First-principles data

[r2SCAN] Cr2Ni9Rh (P4/mmm, tetragonal): volume = 11.3 Å³/atom
[r2SCAN+rVV10] LiBa4Pa3S12 (Im-3m, cubic): volume = 27.7 Å³/atom
[r2SCAN+rVV10] alpha-LiBNH5: volume = 7.3 Å³/atom
[r2SCAN] K3Be2PaO6 (P-3m1, trigonal): volume = 16.1 Å³/atom
[r2SCAN+U] BaLaCuCmO5 (Cmmm): volume = 14.8 Å³/atom
[r2SCAN] Nb2Au (P4/nmm, tetragonal): volume = 17.8 Å³/atom
[r2SCAN] RhPd4Pt3 (Pmm2, orthorhombic): volume = 15.0 Å³/atom
[r2SCAN+rVV10] SrLa4Te5 (C2/m): volume = 34.2 Å³/atom
[r2SCAN] ScTl (P4/mmm): volume = 22.9 Å³/atom
[r2SCAN] Ba2Au2Al (C2/m, monoclinic): volume = 30.6 Å³/atom
[r2SCAN] HfNbRh6 (P-6m2, hexagonal): volume = 14.8 Å³/atom
[r2SCAN+U] CuAu2F12 (C2/c, monoclinic): volume = 12.9 Å³/atom
[r2SCAN] Ni9IrZn2 (P4/mmm, tetragonal): volume = 11.2 Å³/atom
[r2SCAN+U] Cu4O(PO4)2 (P-1, triclinic): volume = 11.3 Å³/atom [experiment: volume 11.21 Å³/atom (diffraction)]
[r2SCAN] YCo2B2 (C2/c, monoclinic): volume = 11.8 Å³/atom [experiment: YCo2B2 (I4/mmm): volume 11.84 Å³/atom (diffraction)]
[r2SCAN] YMg (P4/nmm, tetragonal): volume = 28.1 Å³/atom [experiment: YMg (Pm-3m): volume 27.20 Å³/atom (diffraction)]